Computed values

According to HISS, BaTaRhO₆ (P312) (remark: doubtful) has a calculated widest DOS gap near the Fermi level E_F of 1.846 eV. At the HSE level, a neutral N vacancy (next to 3 Y and 1 Zn) in Y6ZnGeN8 (P-42m) (32-atom cell) shows a calculated widest DOS gap near the Fermi level E_F of 0.512 eV and a calculated energy gap between occupied and unoccupied states of 0.000 eV. At the HSE level, a Li atom occupying an Ag lattice site (Li_{Ag}) in chalcopyrite AgAlSe₂ (I-42d) (1 out of 8) shows a calculated widest DOS gap near the Fermi level E_F of 2.493 eV and a calculated energy gap between occupied and unoccupied states of 2.493 eV. When undoped AgAlSe2 (chalcopyrite, I-42d) is measured, the band gap is 2.55 eV. According to HSE, Pb₂CdS₃ (P-3m1) has a calculated widest DOS gap near the Fermi level E_F of 1.320 eV and a calculated energy gap between occupied and unoccupied states of 1.320 eV. According to GGA-PBEsol, LaF₃ (P6₃/m) has a calculated widest DOS gap near the Fermi level E_F of 6.591 eV and a calculated energy gap between occupied and unoccupied states of 6.591 eV. Measurements on LaF3 (P-3c1) find a band gap of 9.7 eV. According to TASK, a neutral O self-interstitial (Oᵢ) in Ba₂BiTaO₆ (R-3) (40-site supercell) has a calculated widest DOS gap near the Fermi level E_F of 3.742 eV and a calculated energy gap between occupied and unoccupied states of 3.742 eV. In experiments on Ba2BiTaO6 (R-3), the band gap is 3.2 eV (film, 40 nm, optical absorption). According to HSE, a neutral In vacancy defect (v_{In}) (site 2 of 2) in RbYIn₂I₆ (R3) (30-site supercell) has a calculated widest DOS gap near the Fermi level E_F of 2.234 eV, a calculated energy gap between occupied and unoccupied states of 0.659 eV, a M_tot per cell of 1 μB and a largest single-site spin moment (m_max) of 0.344 μB. At the HSE level, a Pt atom occupying a Zn lattice site (Pt_{Zn}) in Zn₂SiO₄-II (1 out of 8) shows a calculated widest DOS gap near the Fermi level E_F of 2.543 eV, a calculated energy gap between occupied and unoccupied states of 2.543 eV and a M_tot per cell of 2 μB. As measured, undoped Zn2SiO4 (willemite, R-3) has a band gap of 5.4 eV. According to N12, As substituting for Te in Zn3Se2Te (Cc) (16.7% As) has a calculated widest DOS gap near the Fermi level E_F of 1.222 eV and a calculated energy gap between occupied and unoccupied states of 0.000 eV. At the DSH level, Cu₂MnSiS₄ (I-42m) shows a calculated widest DOS gap near the Fermi level E_F of 3.211 eV, a calculated energy gap between occupied and unoccupied states of 3.211 eV and a largest single-site spin moment (m_max) of 4.576 μB. As measured, Cu2MnSiS4 (Pmn21) has an ordered moment of 4.1 μB (for Mn, 2 K, neutron powder diffraction). According to HSE, neutral Li at an interstitial site (Liᵢ) in In₂GaP₂As (I-4m2) (30-site supercell) has a calculated widest DOS gap near the Fermi level E_F of 1.161 eV and a calculated energy gap between occupied and unoccupied states of 0.000 eV. At the HSE level, a Zn atom occupying a Sn lattice site (Zn_{Sn}) in Ca₂SnO₄ (Pbam) (1 out of 4) shows a calculated widest DOS gap near the Fermi level E_F of 2.875 eV, a calculated energy gap between occupied and unoccupied states of 0.079 eV, a M_tot per cell of 2 μB and a largest single-site spin moment (m_max) of 0.344 μB. Experimentally, undoped Ca2SnO4 (Pbam) has a band gap of 5.05 eV.